crystal & symmetry & case & experiment & functional & result \\
\hline
HfTeSe & P3m1, No. 156 & selenium-site sulfur, 1 out of 9 & - & PBE+D3(BJ) & cell parameter a 3.785 angstrom; c 6.371 angstrom; average distance from the dopant site to its 3 nearest neighbors 2.529 angstrom; relative change in volume per atom -0.459 % \\
Na2O & Fm-3m & Mg substituting for Na, 1 in 32 & - & r²SCAN & cell parameter a 5.511 angstrom; average distance from the dopant site to its 4 nearest neighbors 2.079 angstrom; relative change in volume per atom 0.739 % \\
MoP & P3m1 & under +1.2% of biaxial strain in the (0001) plane & - & GGA-PBEsol & cell parameter a 3.248 angstrom; c 3.149 angstrom \\
Cu2Sb & P4/nmm & P substituting for Sb, 1 in 8 & - & GGA-PBE & cell parameter a 4.003 angstrom; c 6.097 angstrom; average distance from the dopant site to its 9 nearest neighbors 2.614 angstrom; relative change in volume per atom -2.243 % \\
Ge5HfN8 & Pm, No. 6 & nitrogen-site sulfur (site 1 of 8), 1 out of 16 & - & GGA-PBE & cell parameter a 8.295 angstrom; lattice constant b 3.210 angstrom; c 8.426 angstrom; average distance from the dopant site to its 3 nearest neighbors 2.272 angstrom; relative change in volume per atom 5.511 % \\
body-centered tetragonal In & - & substitutional germanium atom, 1 out of 27 & - & LDA & cell parameter a 3.273 angstrom; c 4.531 angstrom; average distance from the dopant site to its 12 nearest neighbors 3.204 angstrom; relative change in volume per atom -1.234 % \\
Zr3O & P6_322, No. 182 & - & Zr3O (P6322): a = 5.617, c = 5.185 Å (powder, doped, neutron diffraction) & GGA-PBEsol & cell parameter a 5.587 angstrom; c 5.157 angstrom \\
Ga2AsSb & P3m1, No. 156 & - & - & GGA-PBE & cell parameter a 4.227 angstrom; c 6.966 angstrom \\
Zr2TiPtSi4 & Pm, No. 6 & silicon-site arsenic (site 2 of 4), ε_biaxial = -2%, strain plane (001) in the ordered-cell basis, As doping level 25% & - & GGA-PBEsol & cell parameter a 4.985 angstrom; lattice constant b 3.655 angstrom; c 7.357 angstrom; average distance from the dopant site to its 9 nearest neighbors 2.849 angstrom; relative change in volume per atom 4.125 % \\
CoNiGeSi3 & - & (11-20)-oriented slab, slab thickness of about 8 Å & - & GGA-PBE & cell parameter a 6.690 angstrom; lattice constant b 6.717 angstrom; average nearest-neighbour interatomic distance 2.342 angstrom; height difference Δz between the highest and lowest atoms 6.201 angstrom \\
delafossite CuRhO2 & R-3m, No. 166 & copper-site lead, 1 out of 7 & - & GGA-PBEsol & cell parameter a 3.092 angstrom; c 17.19 angstrom; average distance from the dopant site to its 2 nearest neighbors 2.230 angstrom; relative change in volume per atom 3.251 % \\
LiMg2Pt & R-3m, No. 166 & (111) biaxial strain, ε∥ = +2% & - & GGA-PBE & cell parameter a 4.633 angstrom; c 11.04 angstrom \\